{"formula": "KSbO₃", "sg": "Pm3̄m", "experiment": "KSbO3 (R-3): volume = 15.11 Å³/atom (diffraction)", "xc": "r2SCAN", "volume [A^3/atom]": 12}
{"formula": "Mn₂SrO₄", "sg": "P2₁/m", "xc": "r²SCAN+rVV10", "volume [A^3/atom]": 11}
{"formula": "Al₈W₄Sc", "sg": "I4/mmm", "xc": "r2SCAN", "volume [A^3/atom]": 17}
{"formula": "CuF₂", "sg": "P4₂/n", "experiment": "CuF2 (P21/c): volume = 11.45 Å³/atom (diffraction)", "xc": "r²SCAN+D4", "volume [A^3/atom]": 11}
{"formula": "ScCoAc₂O₆", "sg": "Fm3̄m", "xc": "PBEsol", "volume [A^3/atom]": 12}
{"formula": "LuAu2In", "sg": "Fm-3m", "experiment": "volume = 19.84 Å³/atom (diffraction)", "xc": "PBE", "volume [A^3/atom]": 21}
{"formula": "K3P", "sg": "P63/mmc", "xc": "HSE06", "volume [A^3/atom]": 35}
{"formula": "Os₄CeB₄", "sg": "P4₂/nmc", "xc": "r2SCAN", "volume [A^3/atom]": 12}
{"formula": "MgNiO₆H₆", "sg": "P1", "xc": "r²SCAN+rVV10", "volume [A^3/atom]": 7}
{"formula": "MnAlGe", "sg": "I4/mmm", "experiment": "MnAlGe (P4/nmm): volume = 15.15 Å³/atom (diffraction)", "xc": "r2SCAN", "volume [A^3/atom]": 16}
{"formula": "layered VLiO₂", "sg": "R3̄m", "xc": "r²SCAN+rVV10", "volume [A^3/atom]": 9}
{"formula": "MnBr₂", "sg": "I4̄2d", "xc": "r²SCAN+rVV10", "volume [A^3/atom]": 30}
{"formula": "AuFe₂CsO₅", "sg": "Cmme", "xc": "r²SCAN+U", "volume [A^3/atom]": 16}
{"formula": "SnCsBr₂F", "sg": "Cm", "xc": "HSE06", "volume [A^3/atom]": 36}
{"formula": "Mg7Mn", "sg": "Im-3m", "xc": "r2SCAN", "volume [A^3/atom]": 21}
{"formula": "InAg₃Cs₄Te₄Cl₂", "sg": "C222", "xc": "r2SCAN", "volume [A^3/atom]": 35}